First-principles data

Compound  Space group  System  Theory  Remark  Result  experiment
ZnMgO2  P4/mmm  -  MACE-MPA-0 (machine-learned potential)  -  highest zone-centre vibration of the computed cell 460.5 cm⁻¹; energy of mixing from ZnO and MgO in the Fm-3m structure -9.110 meV/atom  -
SnGe3 (11-20) surface  R3m  4.2 Å film, hydrogen-capped  DFT-PBEsol  -  theoretical smallest direct gap 1.836 eV  -
CuNiTi (1 1 0) surface  I4mm  6.6 Å film  DFT-PBE  -  surface energy 1.73 J/m2  -
ZrN  I4/mmm  neutral N vacancy, under -0.75% of biaxial strain in the (001) plane, 32-atom cell, Zr-rich  DFT-PBE  -  defect formation energy -0.37 eV  -
Sn2Zr2S5Se3  Cm  neutral S vacancy (site 3 of 3), 24-atom cell  DFT (r2SCAN)  -  mean outward shift of the defect site's first shell of neighbours 0.257 Å; largest shift of a host atom 0.508 Å  -
TaS2  R-3m  neutral O in an interstitial position, 24-atom cell  vdW-DF-C09  -  density of states within about 0.4 eV of the Fermi level 0.417 states/eV per atom  -
hexagonal close-packed Al  -  -  DFT (LDA)  -  density of states within about 0.4 eV of the Fermi level 0.429 states/eV per atom; highest zone-centre vibration of the computed cell 309.1 cm⁻¹  -
AlScN2 (10-10) surface  R-3m  4.3 Å film  DFT-PBE  -  electron affinity 3.04 eV  -
MnCdTe2 (11-20) surface  R3m  4.6 Å film  DFT-PBE  not the ground state  mean distance to the nearest neighbour 2.706 Å; distance between the film's outermost nuclei 2.899 Å; shortest distance between two atoms 2.673 Å  -
MoW2S6  Cm  isolated sheet, 2 layers  PBE+D3(BJ)  doubtful  ionization energy 5.33 eV  -
NaNO3  R32  P atom occupying a N lattice site, 1 in 9  r2SCAN+D4  -  theoretical widest gap near the Fermi level 3.339 eV; theoretical gap between filled and empty levels 3.339 eV  -
CsCl-type RuSi  -  P atom occupying a Si lattice site, 1 in 16  PET-OMat-S (machine-learned potential)  -  substitution energy 0.86 eV  -
1T-HfSe2  P-3m1  -  PBE+D3(BJ)  -  theoretical smallest direct gap 1.383 eV  smallest direct gap 2.02 eV (1T, reflectivity)
rock salt LiH (0 0 1) surface  -  4.0 Å film  rSCAN  -  electron affinity 1.74 eV  -
NbTaNaKO6  Pmmm  -  optB86b-vdW  -  mean electron mass 0.41 m_e  -
Zn5Se2Te3 (11-20) surface  R3m  6.3 Å film  DFT-PBE  -  ionization energy 5.30 eV  -
MoTaW2  Ama2  -  EAM (force field)  -  shear modulus (Hill average) 124.2 GPa; Young's modulus (Hill average) 322.9 GPa; highest zone-centre vibration of the computed cell 316.4 cm⁻¹; energy of mixing from WMo and WTa in the Ama2 structure -18.08 meV/atom; Poisson's ratio (Hill average) 0.300; longitudinal speed of sound in a polycrystal 5.205 km/s  -
4H-SiC (10-10) surface  -  10.7 Å film, hydrogen-capped  DFT-PBE  -  distance between the film's outermost nuclei other than H 9.793 Å; shortest distance between two atoms other than H 1.882 Å  -
ZnHgSSe (11-20) surface  R3m  8.3 Å film  DFT (LDA)  -  electron affinity 4.34 eV  -
Co2SrP2 (1 0 1) surface  I4/mmm  3.5 Å film  PET-OMat-S (machine-learned potential)  -  surface energy 1.12 J/m2  -
CaF2-type CoSi2 (1 1 1) surface  -  9.2 Å film  optB86b-vdW  -  density of states within about 0.2 eV of the Fermi level 0.722 states/eV per atom  -
SrTiGeO5  P21/c  -  DFT (r2SCAN)  doubtful: it includes the strain energy of another functional's geometry  energy of formation -2.86 eV/atom  -
InAl3Sc2N6  C2/m  -  DFT (r2SCAN)  -  mean electron mass 0.60 m_e  -
CdI2-type MgCl2  -  isolated sheet, 1 layer  PBE0  -  ionization energy 9.63 eV  -
TiSnTe4  Imma  (110) surface, 5.7 Å film  DFT-PBE  -  mean distance to the nearest neighbour 2.719 Å; distance between the film's outermost nuclei 4.637 Å; shortest distance between two atoms 2.592 Å  -
CdBaSbF  P4/nmm  -  DFT-PBE  -  volume 26.6 Å³/atom  volume 25.53 Å³/atom (200 K, diffraction)
Mo2S2SeTe  Pm  isolated sheet, 2 layers  PBE+D3(BJ)  doubtful  ionization energy 4.34 eV  -
NbVN2 (1 1 0) surface  Cmc2_1  3.9 Å film  DFT-PBEsol  -  work function 3.02 eV  -
MoSTe  P6_3mc  N atom occupying a S lattice site, 12.5% N  rVV10  -  theoretical gap between filled and empty levels 0.000 eV  -
SnPbO2  P4/nmm  isolated sheet, 2 layers  r2SCAN+D3(BJ)  -  ionization energy 5.59 eV  -
CrS2  I-42d  (110) surface, 5.4 Å film  DFT (LDA)  -  work function 5.72 eV  -
CsCl-type RuAl (1 1 0) surface  -  4.2 Å film  DFT-PBE  -  mean distance to the nearest neighbour 2.578 Å; distance between the film's outermost nuclei 2.117 Å; shortest distance between two atoms 2.578 Å  -